Calculated properties

r²SCAN run on Ca₂Hf₅O₁₂ (space group P1̄, No. 2) finished: V/N = 12.5 Å³ per atom
r2SCAN+rVV10 run on BiScO2 (space group Fmm2) finished: mass per unit volume = 7.05 g/cm³, formation energy ΔEcp relative to the most competing phases = 81 meV/atom, cohesive energy = 5.76 eV/atom, N(EF) = 0.06 per eV per atom
r²SCAN run on Au₂GeMoO₆ (space group P4/nmm, No. 129) finished: E_f = -1.12 eV/atom
r²SCAN run on Co₅Ga₆ (space group Immm, No. 71) (remark: not an altermagnet) finished: current spin polarization along the optimal direction = 0.00 %, maximal altermagnetic spin-splitting energy = 0.00 eV, mean altermagnetic spin-splitting energy ⟨ΔE⟩ = 0.000 eV
r2SCAN+rVV10 run on Mg₂MoSe₃ (space group P1̄, No. 2) finished: E_f = -1.13 eV/atom
vdW-DF-cx run on α-GeTe (space group R3m) finished: V/N = 26.6 Å³ per atom [experimental value: GeTe (Fm-3m): volume 26.81 Å³/atom (diffraction)]
r²SCAN run on Ir₂Si₃S₃ (space group R3̄, No. 148) finished: mass per unit volume = 6.88 g/cm³, formation energy ΔEcp relative to the most competing phases = 2 meV/atom, cohesive energy = 5.37 eV/atom
PET-MAD, harmonic, on a structure that the potential relaxed and DFT didn't run on CuAl₂SiTe₆ (space group C2, No. 5) finished: lowest Γ-point optical phonon frequency from a machine-learned potential (negative if imaginary) = 7 cm-1, highest Γ-point phonon frequency without LO-TO splitting (machine-learning potential) = 381 cm-1, MLIP-predicted frequency of the softest cell-doubling mode (negative for an unstable mode) = 2 cm-1, largest imaginary phonon frequency from a machine-learning potential (given as negative, 0 if none) = 0 cm-1, upper limit of the phonon spectrum predicted by an ML potential = 384 cm-1, ⟨ωph⟩ (ML potential) = 159 cm-1
r2SCAN+U run on MnFeBO₄ (space group Pnma, No. 62) finished: E_f = -2.15 eV/atom
r2SCAN+rVV10 run on Mg₂Cr₂S₅ (space group P2/m, No. 10) finished: computed direct band gap = 1.11 eV
r2SCAN+DMFT at 600 K with a fixed double counting, paramagnetic run on Mo₃MnFe₂NH₂ (space group Fd3̄m, No. 227), double counting: fixed, bands: r2scan, kelvin: 600 finished: DMFT-calculated electronic gap of the paramagnet = 0.0 eV, largest PM-state long-lived site magnetic moment along one axis calculated with DMFT = 0.92 Bohr magnetons, max. local √⟨m_z²⟩ (DMFT) = 2.28 Bohr magnetons
r²SCAN run on Ag₂AlF₆ (space group Pnnn, No. 48) (remark: the magnetic order is undecided) finished: net spin moment = 0.11 μB/atom
HSE run on cyclododecasulfur (S) finished: computed direct band gap = 3.30 eV
r2SCAN+U run on Ni₂Sc₂O₅ (space group Cmc2₁, No. 36) finished: V/N = 10.2 Å³ per atom
r2SCAN+U run on CrMoF7 (space group P21) finished: mass per unit volume = 3.77 g/cm³, formation energy ΔEcp relative to the most competing phases = 6 meV/atom
r2SCAN+rVV10 run on GaSiAsO5 (space group P1) finished: net spin moment = 0.00 μB/atom
r²SCAN run on Mg₃VCoNi (space group F4̄3m, No. 216) finished: net spin moment = 0.02 μB/atom
r2SCAN+U run on MnFeO(PO₄) (space group C2/c, No. 15) finished: V/N = 11.5 Å³ per atom
r2SCAN+rVV10 run on AlC (space group C2/m, No. 12) finished: E_f = 0.06 eV/atom
r²SCAN run on Re₃C (space group R3̄m, No. 166) finished: V/N = 12.4 Å³ per atom
r2SCAN+U run on VSiO₃ (space group Cmcm, No. 63) finished: spin-spiral stabilization energy relative to the most stable collinear configuration = 0.0 meV per magnetic atom, turn angle per unit length of the magnetic spiral = 0 ° per nm, deviation from collinearity of the nearest mutually rotated spins in the spin spiral = 0.00 degrees, share of the cost of twisting the spins removed by exchange frustration = 75 %
r²SCAN run on BaCr₂SnS₅ (space group P1̄, No. 2) finished: computed direct band gap = 1.77 eV
r2SCAN+rVV10 run on Co2Al2S5 (space group C2) finished: E_f = -0.90 eV/atom
r2SCAN+U run on RuVO₄ (space group I4₁md, No. 109) finished: E(lowest non-altermagnetic order) − E(lowest altermagnetic order) = -7.1 meV per magnetic atom